ReCuO₄ [I4̄, No. 82]
functional: r2SCAN+rVV10
volume per atom: 15.1 Å3/atom

Hg₃PCl₃ [R3̄m, No. 166]
functional: r2SCAN+rVV10
volume per atom: 25.8 Å3/atom

GaKF₄ [P4/mmm, No. 123]
functional: r2SCAN
volume per atom: 15.0 Å3/atom
lab value: GaKF4 (Pnma): volume 14.56 Å³/atom (diffraction)

Cr₅Ge₃ [I4/mcm, No. 140]
functional: r2SCAN
volume per atom: 14.7 Å3/atom